First-principles data

With DFT-PBE, we obtain for GaAlNAs in P3m1 (uniaxially strained by +1.5% along [0001]) an average lateral strain of -0.357 %. Calculations on Li8SiGeO8 in Amm2 (uniaxially strained by +1.6% along [010]) with DFT-PBEsol yield a calculated band gap of 4.46 eV. Calculations on Mn2Co3Ni3 in Pmm2 with DFT (r2SCAN) yield a N(E) within ~0.2 eV of EF of 0.719 states/eV per atom, an electron spin polarization in an energy window around EF of -31.81 % and a largest local magnetic moment (spin contribution) of 3.350 μB. Experiment gives Al2CO (wurtzite, P63mc) at ambient pressure a density of 3.09 g/cm³ (X-ray density). Calculations on Al2CO (aluminum monoxycarbide) in P-6m2 (pressure: 6 GPa) with DFT-PBEsol yield a lattice parameter a of 3.413 Å, a c lattice constant of 4.034 Å, a ρ of 3.345 g cm⁻³, a mean NN distance of 1.971 Å, a distance from aluminum to the closest atom in its first coordination shell of 1.971 Å and a distance from aluminum to the furthest atom in its first coordination sphere of 2.017 Å. Experimentally, SnO2 (P42/mnm) has a band gap of 3.6 eV (n-type). With DFT-PBEsol, we obtain for SnO2 (tin dioxide) in I41/amd (at the lattice parameters of TiO2) a calculated band gap of 3.29 eV. With PET-MAD-S 1.6 (machine-learned potential), we obtain for Y4Te2Se in R-3m a VRH shear modulus G of 29.12 GPa, a polycrystalline Young's modulus (Hill) of 74.58 GPa, a C11 of 88.60 GPa, a C12 of 27.69 GPa, a C13 of 46.94 GPa and a C33 of 95.48 GPa. With PET-MAD-S 1.6 (machine-learned potential), we obtain for Li5TaO5 in C2/m (-1.6% uniaxial strain along [100]) a V/N of 9.6 A^3/atom. With r²SCAN+rVV10, we obtain for TiWNi3Al3 intermetallic in R3m a N(E) within ~0.2 eV of EF of 0.439 states/eV per atom. Calculations on the gallium aluminum nitride GaAl6N7 in R3m ((0001) plane strained biaxially by -0.5%) with DFT-PBE yield a calculated direct band gap of 3.275 eV. Measurements on unstrained Ge (Fd-3m) find a highest zone-centre phonon of 301 cm⁻¹ (Raman spectroscopy). With MACE-MPA-0 (machine-learned potential), we obtain for 4H-Ge in P63/mmc (+2.25% biaxial strain in the (10-10) plane) (remark: without LO-TO splitting) a top zone-centre optical mode of 265 cm-1. With DFT-PBEsol, we obtain for the copper tantalum vanadium selenide Cu6TaVSe8 in P-4m2 ((001) plane strained biaxially by +2%) a V/N of 22.2 A^3/atom. In the lab, unstrained InGaZnO4 (R-3m) shows a band gap of 3.5 eV (single crystal). Calculations on InGaZnO4 in R3m (+0.8% uniaxial strain along [11-20]) with DFT (LDA) yield a calculated direct band gap of 0.914 eV.